1. B3 aluminum arsenide, +0.75% (001) biaxial strain: HSE calculated electronic band gap 2.0 eV [expt.: unstrained AlAs (F-43m): band gap 2.16 eV]
2. Ga$_3$SbAs$_2$ in I-4m2, #119: PET-OMat-S+D3(BJ) (machine-learned potential) (remark: without LO-TO splitting) top zone-centre optical mode 251 cm-1